First-principles data

Q: What does GW (G₀W₀@PBE) give for HfZr3O8 (P-4m2)?
A: The theoretical E_g (direct) is 5.716 eV.

Task: estimate the GW (G₀W₀@PBE) result for Cd2SeTe (P3m1) (at 4 GPa).
Answer: theoretical band gap 1.01 eV

Task: estimate the DFT (r2SCAN) result for rhombohedral cadmium metagermanate (CdGeO3) (R-3c, #167).
Answer: electron effective mass 0.21 m_0

Task: estimate the PW91 result for orthorhombic ordered Ba0.5Sr0.5RuO3 (Imm2, #44).
Answer: density of electronic states g(E) within roughly 0.2 eV on either side of the Fermi level 0.428 states/eV per atom, spin polarization around the Fermi energy -23.20 % and largest local magnetic moment (spin contribution) 1.242 μ_B

Q: What does LAK give for hexagonal ordered SnS0.5Se1.5 (P-6m2, #187) (remark: doubtful)?
A: The density of electronic states g(E) within roughly 0.4 eV on either side of the Fermi level is 0.320 states/eV per atom.

Task: estimate the PET-OMAD-S (machine-learned potential) result for orthorhombic Cd3SSeTe (Imm2, #44) (-1% biaxial strain in the (001) plane).
Answer: energy relative to the unstrained structure 0.799 meV atom⁻¹ and average in-plane normal stress (+ tensile, − compressive) -0.439 GPa

Task: estimate the DFT (PBE) result for SnSi5Ge6 (C2).
Answer: bulk modulus K 67 GPa

Q: What does DFT-LDA give for rhombohedral ordered KTa0.5Nb0.5O3 (R3m, #160)?
A: The length of lattice vector a is 5.581 Å, the length of lattice vector c is 13.69 Å and the mass density is 6.045 g/cm3.

Task: estimate the DFT (PBEsol) result for orthorhombic TaSbO5 (Amm2, #38) (-2.4% uniaxial strain along [010]).
Answer: distance from O to its farthest first-shell neighbor 2.223 Å and mean lateral strain ε_lat 0.617 %

Task: estimate the EAM (force field) result for monoclinic TaW2Mo3 (Pm, #6).
Answer: V/N 16.1 A^3/atom

Task: estimate the PET-OMAD-S (machine-learned potential) result for monoclinic AlB2N2Sb (Cm, #8).
Answer: V/N 14.7 A^3/atom

Q: What does DFT-LDA give for a sheet of InI (-0.5% uniaxial strain in its plane, at right angles to a shortest lattice vector) (remark: doubtful)?
A: The directional harmonic mean hole mass ⟨1/m_h*⟩⁻¹ is 0.226 m_0.

Q: What does PET-MAD-S 1.6 (machine-learned potential) give for sphalerite (zinc sulfide) (+1% uniaxial strain along [110])?
A: The energy relative to the unstrained structure is 0.577 meV atom⁻¹ and the axial stress under uniaxial loading (tensile positive) is 0.931 GPa.

Q: What does PBE0@PBE give for rhombohedral ordered Cd0.5Zn0.5SnO3 (R3, #146) (+0.5% biaxial strain in the (0001) plane)?
A: The theoretical E_g (direct) is 3.406 eV.

Task: estimate the DFT-LDA result for hexagonal Ge2SiC (P-6m2, #187) (at 1.5 GPa).
Answer: V/N 18.8 A^3/atom

Q: What does DFT (PBEsol) give for half-Heusler ScPtSb?
A: The mass density is 9.557 g/cm3, the average nearest-neighbor distance is 2.733 Å, the length of lattice vector a is 6.312 Å and the mean bond length between the Sc site and its 4 nearest neighbours is 2.733 Å.
Experimentally, it has a = 6.312 Å (powder).

Task: estimate the DFT (PBE) result for t-zirconia.
Answer: average high-frequency dielectric constant 5.519
In the lab, it shows an electronic permittivity of 4.9 (tetragonal, average over directions).

Q: What does DFT (PBE) give for rhombohedral Li2HfWO6 (R3, #146) (remark: doubtful)?
A: The electron effective mass is 1.43 m_0.

Q: What does DFT (r2SCAN) give for Ba3ZrTi2O9 (Amm2) (+1% biaxial strain in the (001) plane)?
A: The V/N is 13.7 A^3/atom.

Task: estimate the DFT-LDA result for cubic Ni3Au (Pm-3m, #221).
Answer: density of electronic states g(E) within roughly 0.2 eV on either side of the Fermi level 1.708 states/eV per atom, avg. Fermi velocity v_F 2.176 10⁵ m/s, spin polarization around the Fermi energy -74.93 % and largest local magnetic moment (spin contribution) 0.515 μ_B

Task: estimate the DFT (PBEsol) result for orthorhombic ordered Ba0.5Sr0.5Hf0.5Ti0.5O3 (Pmmm, #47).
Answer: formation energy -3.31 eV atom⁻¹

Q: What does PET-MAD-S 1.6 (machine-learned potential) give for alpha-titanium aluminum carbide 312 (-0.5% biaxial strain in the (0001) plane)?
A: The V/N is 12.7 A^3/atom.

Task: estimate the DFT (PBE) result for layered cesium antimony iodide.
Answer: V/N 49.4 A^3/atom
In the lab, Cs3Sb2I9 (P-3m1) shows a volume of 46.04 Å³/atom (diffraction).

Q: What does AM05 give for rhombohedral ordered LiTa0.5Nb0.5O3 (R3, #146) (+1.5% biaxial strain in the (0001) plane, other dimensions held)?
A: The theoretical E_g (direct) is 4.067 eV.

Q: What does DFT (PBEsol) give for MgSnAs2 (R3m) (+0.75% uniaxial strain along [11-20]) (remark: doubtful: the k-mesh, or the interpolation on it, may be too coarse)?
A: The density of electronic states g(E) within roughly 0.2 eV on either side of the Fermi level is 0.076 states/eV per atom.

Q: What does mBJ give for rhombohedral Na2NbBiO6 (R-3, #148)?
A: The electron effective mass is 0.42 m_0.

Q: What does hybrid DFT (HSE06) give for Ba2TiSnO6 (P4/mmm)?
A: The theoretical E_g (direct) is 3.500 eV.

Q: What does PBE0@PBE give for orthorhombic calcium plumbate (Ca2PbO4) (Pbam, #55)?
A: The theoretical band gap is 3.42 eV.
In the lab, it shows a band gap of 2.94 eV (orthorhombic, powder).

Q: What does vdW-DF-cx give for TiNbN2 (C2/m) (+1.5% uniaxial strain along [010])?
A: The density of electronic states g(E) within roughly 0.2 eV on either side of the Fermi level is 0.407 states/eV per atom.

Task: estimate the DFT (PBE) result for half-Heusler HfNiSi.
Answer: lowest zone-centre optic mode frequency (negative when imaginary) 235.9 1/cm and optical birefringence (extraordinary minus ordinary) 0.000

Task: estimate the SevenNet-l3i5 (machine-learned potential) result for orthorhombic lutetium niobate (LuNbO4) (Cmmm, #65) (remark: without LO-TO splitting).
Answer: highest-frequency Γ mode without LO–TO splitting 770 1/cm

Task: estimate the hybrid DFT (HSE06) result for tetragonal PbVO3 (spins alternating (100) planes).
Answer: largest local magnetic moment (spin contribution) 0.987 μ_B